{"compound": "SrBrCl", "space_group": "P21/m", "method": "r²SCAN+rVV10", "effective mass of electrons [m_0]": 0.38}
{"compound": "Li2AgPaSe4", "space_group": "P2/m", "method": "r²SCAN shifted to the HSE06 gap", "principal index of refraction at λ = 589 nm with vibration direction 43° from c": 2.64, "b-axis refractive index at 589 nm": 2.68, "refractive index n at 26° from [100] (λ = 589 nm)": 3.65}
{"compound": "Cs₃CaGe₂Cl₉", "space_group": "#164", "method": "r²SCAN+rVV10", "hole effective mass in the ab plane [m_0]": 0.64, "m*h,∥c [m_0]": 0.58}
{"compound": "CuScTe₂", "space_group": "#12", "method": "r²SCAN+rVV10", "hydrostatic pressure coefficient of the energy gap [meV/GPa]": -63.7, "calculated hydrostatic deformation potential of the gap (dE_g/dlnV) [eV]": 3.16, "calculated hydrostatic deformation potential of the lowest direct gap (dE/d ln V) [eV]": 1.91, "bulk modulus [GPa]": 49.6}
{"compound": "C₁₄H₁₂MnN₆O₆", "space_group": "#14", "method": "r²SCAN+rVV10", "average volume per atom [A^3/atom]": 9}
{"compound": "IrTe2", "space_group": "C2/m", "method": "DFT (r2SCAN)", "plasma frequency [eV]": 2.09, "√⟨v_F²⟩ [×10⁵ m/s]": 4.84, "ρλ [×10⁻¹⁶ Ω m²]": 57.4, "minimum plasma energy ħω_p [eV]": 1.27, "highest plasma frequency ωp in any direction [eV]": 2.46, "resistivity scaling figure of merit ρλ for the best axis [×10⁻¹⁶ Ω m²]": 44.3, "lab value": "IrTe2 (P-3m1): plasma energy = 4.84 eV (roughly, in the basal plane, at 300 K, by optical reflectance, on a single crystal)"}
{"compound": "Zr₆NiRu₅", "space_group": "#71", "method": "DFT (r2SCAN)", "principal EFG component Vzz at the Ni site [×10²¹ V/m²]": -1.12, "electric field gradient asymmetry η at the nickel nucleus": 0.02, "magnitude of CQ(Ni) [MHz]": 4.40, "highest nuclear quadrupole resonance frequency of nickel [MHz]": 2.20}
{"compound": "ordered Hf₂.₅Zr₀.₅C₂", "space_group": "#12", "method": "DFT (r2SCAN)", "reflectivity at 450 nm [%]": 38, "reflectivity at 550 nm [%]": 42, "reflectivity at 633 nm [%]": 48, "reflectivity at 650 nm [%]": 49}
{"compound": "BaS₂", "space_group": "#140", "method": "r²SCAN+rVV10", "magnitude of CQ(S) [MHz]": 44.6, "highest nuclear quadrupole resonance frequency of sulfur [MHz]": 22.3}
{"compound": "Li₂HgSnF₈", "space_group": "#65", "method": "DFT (r2SCAN)", "b-axis electron effective mass [m_0]": 0.47, "me* along c [m_0]": 0.76, "me*[100] [m_0]": 0.94}
{"compound": "NaY₂US₆", "space_group": "#146", "method": "r²SCAN+rVV10", "magnetization [T]": 0.046}
{"compound": "CuZnAuO₄", "space_group": "#74", "method": "r²SCAN+U", "heat of formation [eV atom⁻¹]": -0.7}
{"compound": "Ca₃Au₄Ge₂", "space_group": "#12", "method": "DFT (r2SCAN)", "mean Ca Bader volume [Å^3]": 13.6, "mean Au Bader volume [Å^3]": 28.2, "mean Ge Bader volume [Å^3]": 21.2}
{"compound": "LaMg₄Cu", "space_group": "#189", "method": "DFT (r2SCAN)", "mean Bader charge on lanthanum atoms [e]": 1.01, "mean Bader charge on magnesium atoms [e]": 0.49, "mean Bader charge on copper atoms [e]": -2.97}
{"compound": "Mg4PtBi", "space_group": "C2/c", "method": "DFT (r2SCAN)", "number of 5d electrons per platinum atom in filled states": 9.4, "centre of gravity of the occupied Pt 5d states with respect to the Fermi energy [eV]": -3.73, "number of 6s electrons per bismuth atom in filled states": 1.9, "centre of gravity of the occupied Bi 6s states with respect to the Fermi energy [eV]": -11.47, "number of 6p electrons per bismuth atom in filled states": 4.7, "centre of gravity of the occupied Bi 6p states with respect to the Fermi energy [eV]": -3.04}
{"compound": "Na₃Ca₃GaP₄", "space_group": "#186", "method": "r²SCAN with spin–orbit coupling", "valence-band spin splitting [meV]": 0.00, "spin splitting ΔCB [meV]": 0.00}
{"compound": "Li₃PuS₃", "space_group": "#148", "method": "DFT (r2SCAN)", "valence band effective density of states Nv at room temperature [cm^-3]": 9.2e+20, "spacing between the uppermost valence band and the next one of like spin [eV]": 0.00, "absolute VBM↑–VBM↓ separation [eV]": 1.66}
{"compound": "HoPtIn", "space_group": "P-62m", "method": "DFT (r2SCAN)", "number of 5d electrons per holmium atom in filled states": 2.1, "centre of gravity of the occupied Ho 5d states with respect to the Fermi energy [eV]": -2.66, "number of 5d electrons per platinum atom in filled states": 9.0, "centre of gravity of the occupied Pt 5d states with respect to the Fermi energy [eV]": -3.43, "number of 5s electrons per indium atom in filled states": 1.1, "centre of gravity of the occupied In 5s states with respect to the Fermi energy [eV]": -6.02}
{"compound": "K₂Be₂O₃", "space_group": "#14", "method": "r²SCAN with spin–orbit coupling", "valence-band spin splitting [meV]": 0.00, "valence-band spin-splitting coefficient α [eV Å]": 0.00, "spin splitting ΔCB [meV]": 0.00, "linear spin-splitting coefficient of the conduction band [eV Å]": 0.00}
{"compound": "C8H14ClN3O4", "space_group": "P-1", "method": "r²SCAN+rVV10", "calculated minimum direct energy gap [eV]": 3.75}
{"compound": "Ba₃AuN", "space_group": "#11", "method": "r²SCAN+rVV10", "mean Bader charge on barium atoms [e]": 1.11, "mean Bader charge on gold atoms [e]": -1.52, "mean Bader charge on nitrogen atoms [e]": -1.81}
{"compound": "C₂₀H₁₄CuN₁₀O₁₄S₄", "space_group": "#2", "method": "r²SCAN+rVV10", "effective mass of electrons [m_0]": 24.00}
{"compound": "LaAl₄", "space_group": "#139", "method": "DFT (r2SCAN)", "imaginary part of the interband dielectric function at 0.5 eV": 44, "imaginary part of the interband dielectric function at 0.75 eV": 50, "imaginary part of the interband dielectric function at 1 eV": 51, "imaginary part of the interband dielectric function at 1.25 eV": 37, "imaginary part of the interband dielectric function at 1.5 eV": 30, "imaginary part of the interband dielectric function at 2 eV": 25}
{"compound": "NaGa(SO₄)₂", "space_group": "#12", "method": "DFT (r2SCAN)", "mean Bader charge on sodium atoms [e]": 0.92, "mean Bader charge on gallium atoms [e]": 2.15, "mean Bader charge on sulfur atoms [e]": 4.11, "mean Bader charge on oxygen atoms [e]": -1.41}
{"compound": "K₂Na₃InCl₆", "space_group": "#12", "method": "r²SCAN+rVV10", "centre of gravity of the occupied Cl 3p states with respect to the top of the valence band [eV]": -2.47}
{"compound": "ordered Zr₀.₅Ti₀.₅Zn", "space_group": "#123", "method": "DFT (r2SCAN)", "Zr 4d PDOS at EF (states/eV/Zr atom)": 0.30, "Ti 3d PDOS at EF (states/eV/Ti atom)": 0.32, "Zn 3d PDOS at EF (states/eV/Zn atom)": 0.005}
{"compound": "CuAl", "space_group": "#8", "method": "DFT (r2SCAN)", "lightness (L*)": 89, "CIELAB a* (+ red, − green)": 0.00, "CIELAB b*": -1, "chroma C*": 1}
{"compound": "LaSc4Zn5", "space_group": "P4/mmm", "method": "DFT (r2SCAN)", "number of 3d electrons per zinc atom in filled states": 9.9, "centre of gravity of the occupied Zn 3d states with respect to the Fermi energy [eV]": -7.23}
{"compound": "C₁₂H₆N₁₈ORb₂", "space_group": "#15", "method": "r²SCAN+rVV10", "number of 2p electrons per nitrogen atom in filled states": 3.6, "centre of gravity of the occupied N 2p states with respect to the top of the valence band [eV]": -3.53, "number of 1s electrons per hydrogen atom in filled states": 0.4, "centre of gravity of the occupied H 1s states with respect to the top of the valence band [eV]": -7.79}
{"compound": "EuReO₄", "space_group": "#63", "method": "DFT (r2SCAN)", "plasma frequency [eV]": 2.58, "√⟨v_F²⟩ [×10⁵ m/s]": 1.85, "ρλ [×10⁻¹⁶ Ω m²]": 25.3, "minimum plasma energy ħω_p [eV]": 0.18, "highest plasma frequency ωp in any direction [eV]": 3.82, "resistivity scaling figure of merit ρλ for the best axis [×10⁻¹⁶ Ω m²]": 14.3}
{"compound": "Sc₂MgCBi", "space_group": "#123", "method": "DFT (r2SCAN)", "imaginary part of the interband dielectric function at 0.5 eV": 11, "imaginary part of the interband dielectric function at 0.75 eV": 12, "imaginary part of the interband dielectric function at 1 eV": 13, "imaginary part of the interband dielectric function at 1.25 eV": 17, "imaginary part of the interband dielectric function at 1.5 eV": 13, "imaginary part of the interband dielectric function at 2 eV": 13}
{"compound": "Pt₂GeSi₂", "space_group": "#11", "method": "DFT (r2SCAN)", "width of the photon-energy range with hyperbolic dispersion [eV]": 0.00, "mean imaginary dielectric constant ε₂ due to interband transitions at wavelengths of 800 to 2500 nm": 33}